HSEsol gives Br5 La1 Li1 Na3 (space group R3m, No. 160) a net magnetic moment μ of 0.0 μB per atom. r2SCAN+rVV10 gives As1 Pu1 Te1 (space group P4/nmm, No. 129) a cell volume per atom of 26 A^3/atom. DFT-PBE predicts that Gd2Mg3Au5 (space group R-3m) has a cell volume per atom of 21 A^3/atom. DFT-PBE predicts that CsBiFeI7 (space group R3m) has a largest site-resolved magnetic moment of 3.48 μ_B, a spontaneous magnetization of 0.00 T and a ferromagnetic stabilization energy relative to the lowest competing magnetic order of -10 meV per magnetic atom. DFT-r2SCAN gives Be4 Rh1 Ti1 (space group Cmmm, No. 65) a formation energy from the elements of -0.4 eV atom⁻¹. DFT-r2SCAN gives Fe1 Nb1 (space group Pm-3m, No. 221) a largest site-resolved magnetic moment of 1.85 μ_B, a spontaneous magnetization of 0.44 T, a Fermi-level spin polarization magnitude of 49 % and a ferromagnetic stabilization energy relative to the lowest competing magnetic order of 3 meV per magnetic atom. r2SCAN+rVV10 predicts that Br1 In1 O3 Pb2 (space group P222₁, No. 17) has a cell volume per atom of 19 A^3/atom. r2SCAN+D3 predicts that Cs3Bi3O8 (space group P-3m1) has a density of 6.45 g cm⁻³ and a signed distance to the hull of all other phases (positive above) of 98 meV atom⁻¹. r2SCAN+U predicts that RbCoVO4 (space group P63) has a cell volume per atom of 17 A^3/atom. DFT-r2SCAN predicts that AgBSe2 (space group I-42d) has a formation energy from the elements of -0.1 eV atom⁻¹. DFT-r2SCAN gives Eu1 Os4 Si2 Ta2 (space group I4/mmm, No. 139) a density of 14.42 g cm⁻³, a cohesive energy E_c of 7.14 eV atom⁻¹ and a D(E_F) of 0.40 per eV per atom. r2SCAN+rVV10 gives copper aluminum disulfide (space group P3m1, No. 156) a cell volume per atom of 16 A^3/atom. Measurements on CuAlS2 (I-42d) find a volume of 18.38 Å³/atom (diffraction). DFT-HSE06 predicts that K4 Kr3 Rb2 Te3 (space group I4/mmm, No. 139) has a calculated band gap of 3.1 eV. HSEsol predicts that Ruddlesden-Popper strontium orthostannate (space group I4/mmm, No. 139) has a calculated smallest direct gap of 5.13 eV, a calculated band-gap energy (incl. SOC) of 4.73 eV, a density of 5.90 g cm⁻³ and a signed distance to the hull of all other phases (positive above) of 9 meV atom⁻¹. Measurements on Sr2SnO4 (Cmce) find an optical gap of 4.6 eV (roughly, at an unstated temperature, by optical absorption). DFT-r2SCAN gives Al2 F5 N1 Sr1 (space group Immm, No. 71) a density of 3.67 g cm⁻³ and a cohesive energy E_c of 5.09 eV atom⁻¹. DFT-HSE06 gives Sr2PdO3 (space group Immm) a calculated smallest direct gap of 2.31 eV. DFT-r2SCAN predicts that BaAgP7 (space group P-1) has a cell volume per atom of 28 A^3/atom. r2SCAN+rVV10 gives As1 Cs1 Mg1 (space group P2₁3, No. 198) a density of 3.95 g cm⁻³, a signed distance to the hull of all other phases (positive above) of 189 meV atom⁻¹ and a cohesive energy E_c of 2.55 eV atom⁻¹. r2SCAN+U predicts that chromium vanadate (space group I4₁md, No. 109) (gap: HSE06, wavelength: 589, thickness: 500) has a calculated Kane energy parameter of the lowest vertical band-to-band transition of 0.00 eV. DFT-r2SCAN predicts that K2 Na1 O6 Os1 (space group Fmm2, No. 42) has a net magnetic moment μ of 0.0 μB per atom. DFT-PBE predicts that Gd2 In1 (space group P6₃/mmc, No. 194) has a cell volume per atom of 29 A^3/atom. When Gd2 In1 (P63/mmc) is measured, the volume is 28.57 Å³/atom (diffraction). r2SCAN+D4 predicts that Al3 Bi4 I13 (space group Cm, No. 8) has a density of 4.88 g cm⁻³ and a signed distance to the hull of all other phases (positive above) of 36 meV atom⁻¹. r2SCAN+rVV10 gives sodium thioarsenite (space group Pm-3m, No. 221) a cell volume per atom of 22 A^3/atom. As measured, Na3AsS3 (P213) has a volume of 22.45 Å³/atom (diffraction). DFT-r2SCAN gives cubic KOsO₃ a largest site-resolved magnetic moment of 0.98 μ_B and a spontaneous magnetization of 0.00 T.